Computed values

CaMgScGe2 [Cmmm, orthorhombic]
functional: PET-OMat-S (machine-learned potential)
B0: 60 GPa

Ba2MnO3 [C2/c, monoclinic]
functional: GGA-PBE
remark: not the ground state
B0: 69 GPa

CaGa2C2 [P2/m, monoclinic]
functional: PET-OMat-S (machine-learned potential)
B0: 93 GPa

Co2Pd3PtNi2 [Amm2, orthorhombic]
functional: EAM (force field)
B0: 186 GPa

ordered Na0.5Li2.5Sb [P3m1, trigonal]
functional: DFT-LDA
B0: 30 GPa

InGaAl2Sb4 [Cm, monoclinic]
functional: GGA-PBEsol
B0: 50 GPa

AuAg9InBi [Amm2]
functional: PET-MAD-S 1.6 (machine-learned potential)
B0: 81 GPa

InGaAlPAs2 [Cc, monoclinic]
functional: PET-MAD-S 1.6 (machine-learned potential)
B0: 66 GPa

L10 CuNi [P4/mmm]
functional: GGA-PBEsol
B0: 200 GPa

MnFe2Ni [P4/mmm, tetragonal]
functional: DFT-LDA
remark: doubtful
B0: 261 GPa

magnesium metasilicate [C2/m, monoclinic]
functional: rigid-ion Morse (force field)
B0: 145 GPa
lab value: MgSiO3 (bridgmanite, Pnma): bulk modulus 253 GPa (X-ray diffraction)

CaZrO3 [Imma]
functional: SevenNet-l3i5 (machine-learned potential)
B0: 153 GPa
lab value: CaZrO3 (Pnma): bulk modulus 154 GPa (high-pressure diffraction)

InGaAlAs3 [P3m1, trigonal]
functional: GGA-PBEsol
B0: 66 GPa

Li2BiAsO6 [R3, rhombohedral]
functional: DFT-LDA
B0: 88 GPa

SnSiC2 [P3m1]
functional: MACE-MPA-0+D3(BJ) (machine-learned potential)
B0: 175 GPa

In2AlGaN4 [Pm, monoclinic]
functional: CHGNet 0.3.0 (machine-learned potential)
B0: 138 GPa